Calculated properties

DFT (PBE) run on EuZn2CSe (#156), biaxially strained by -2% in the (0001) plane finished: computed Eg = 0.0 eV
DFT (PBE) run on A7 Sb finished: cell length a = 4.377 Å, lattice constant c = 11.49 Å, D_calc = 6.363 g/cm^3, mean nearest-neighbour (NN) spacing = 2.954 Å [experiment: a = 4.307, c = 11.273 Å (A7, 299 K), density = 6697 kg/m³ (α, 298 K)]
DFT (r2SCAN) run on dyscrasite (Ag3Sb) (#25), uniaxially strained by -2% along [001] finished: cell length a = 3.332 Å, lattice parameter b = 4.703 Å, lattice constant c = 5.017 Å, D_calc = 9.406 g/cm^3, mean nearest-neighbour (NN) spacing = 2.920 Å, shortest center-to-vertex distance in the Ag coordination polyhedron = 2.903 Å [experiment: Ag3Sb (Pmm2): a = 3.008, b = 4.828, c = 5.214 Å (diffraction, on the paper's own axes); unstrained Ag3Sb (dyscrasite, Pmm2): density = 9.74 g/cm³]
MACE-MPA-0+D3(BJ) (machine-learned potential) run on Zr3Si3N8 (#146), +1% axial strain along [0001] at fixed cross-section finished: total energy per atom referenced to zero strain = 0.981 meV/atom, σ (uniaxial, tension positive) = 2.677 GPa
PBE+U run on Ba2CrO4 (#62) finished: computed Eg sampled on the k-grid (possibly larger than the full-zone gap, set to 0 when less than 0.1 eV) = 1.90 eV
DFT (PBE) run on sinoite (Si2N2O), [001], [100] shear strain component = +3% finished: mean nearest-neighbour (NN) spacing = 1.677 Å, shortest center-to-vertex distance in the O coordination polyhedron = 1.639 Å, distance from O to its farthest first-shell neighbor = 1.640 Å
GW (G0W0@PBE) run on BC2N (#25) finished: computed Eg = 3.0 eV [experiment: BC2N (phase not stated): band gap = 2.1 eV (indirect, high-resolution EELS)]
r²SCAN+D3(BJ) run on Al3As2Sb (#44), biaxially strained by +1% in the (001) plane finished: total energy per atom referenced to zero strain = 1.528 meV/atom, mean in-plane stress σ∥ (positive = tensile) = 1.030 GPa
rev-vdW-DF2 run on GeF2 (P212121), +1% biaxial strain in the (100) plane finished: cell length a = 4.515 Å, lattice parameter b = 5.245 Å, lattice constant c = 8.037 Å, D_calc = 3.861 g/cm^3, mean nearest-neighbour (NN) spacing = 1.906 Å, shortest center-to-vertex distance in the F coordination polyhedron = 1.898 Å [experiment: GeF2 (P212121): a = 4.682, b = 5.158, c = 8.312 Å (diffraction, on the paper's own axes); unstrained GeF2 (orthorhombic, P212121): density = 3.64 g/cm³ (298 K)]
DFT (PBEsol) run on orthorhombic perovskite BaPbO3, starting from the Imma phase finished: atomic volume = 16 Å³ per atom [experiment: volume = 15.44 Å³/atom (diffraction)]
DFT (r2SCAN) run on delafossite CuAlO2 (#166) finished: electron effective mass = 0.71 mₑ
DFT (PBE) run on Hf3NbO8 (P-4m2), +2% biaxial strain in the (001) plane (remark: doubtful) finished: total energy per atom referenced to zero strain = 15.25 meV/atom
DFT (r2SCAN) run on rutile (TiO2), biaxially strained by -1% in the (001) plane (remark: doubtful: two programs disagree under PBEsol) finished: static k value = 295 [experiment: unstrained TiO2 (rutile, P42/mnm): static permittivity = 100 (static)]
SCAN run on ZrWN2 (#187), pressurized to 4 GPa finished: average DOS within approximately ±0.2 eV of the Fermi level = 0.170 states/eV per atom, mean Fermi speed = 2.868 10⁵ m/s
MACE-MPA-0 (machine-learned potential) run on WMo5 (#123), uniaxially strained by -0.8% along [001] finished: atomic volume = 16 Å³ per atom
PET-OMat-S (machine-learned potential) run on SnSi11 (#5) finished: min. optical phonon freq. at Γ (imag. as negative) = 100.7 cm⁻¹
DFT (r2SCAN) run on Pb2SiSe4 (#14) finished: atomic volume = 30 Å³ per atom [experiment: volume = 27.97 Å³/atom (diffraction)]
PET-OMAD-S (machine-learned potential) run on ordered Zr0.25Ti0.75Si (#6), biaxially strained by +2% in the (100) plane finished: atomic volume = 16 Å³ per atom
DFT (PBE) run on Y2GeSiO7 (#8), biaxially strained by -1.5% in the (010) plane finished: electron effective mass = 0.49 mₑ
DFT (PBE) run on TiSO5 (#62), biaxially strained by +1.6% in the (001) plane finished: computed Eg^dir = 2.140 eV
PBE+D3(BJ) run on MoVS4 (P-6m2) finished: average DOS within approximately ±0.2 eV of the Fermi level = 0.311 states/eV per atom, spin polarization near the Fermi level = -36.50 %, highest spin moment of any atom = 0.691 μ_B
rev-vdW-DF2 run on MnPS3 (#12), [010], [100] shear strain component = +1.8% finished: magnetic moment per atom = 0.0 μB/atom
AM05 run on hexagonal-diamond Ge (P63/mmc) finished: elastic constant C44 = 43.00 GPa
PBEsol+D3 run on BiSbTe3, two-dimensional structure, biaxial strain ε∥ = -3% (remark: doubtful) finished: ionization potential = 4.8 eV
DFT (r2SCAN) run on CaCo2Se4 (Fd-3m) finished: atomic volume = 22 Å³ per atom
PET-MAD-S 1.6 (machine-learned potential) run on Ca2NF (#164) finished: atomic volume = 16 Å³ per atom
DFT (r2SCAN) run on Ti2InN (#194), uniaxially strained by -1.5% along [0001] finished: atomic volume = 14 Å³ per atom
PET-MAD-S 1.6 (machine-learned potential) run on Sc2AgAl (#216) finished: atomic volume = 19 Å³ per atom
DFT (PBE) run on Co3Ir (#25), +3% equibiaxial strain in (001), other strain components zero (remark: doubtful) finished: total energy per atom referenced to zero strain = 31.36 meV/atom
DFT (PBEsol) run on ZrTaTi2Si4 (Pmmm), at 6 GPa finished: atomic volume = 15 Å³ per atom
PBE+D3(BJ) run on LiHTe (Pmc21) finished: computed Eg^dir = 1.893 eV
PET-OMat-S (machine-learned potential) run on MnRhAsBi (P3m1) (remark: without LO-TO splitting) finished: highest phonon wavenumber at q = 0 (without LO–TO splitting) = 228 cm⁻¹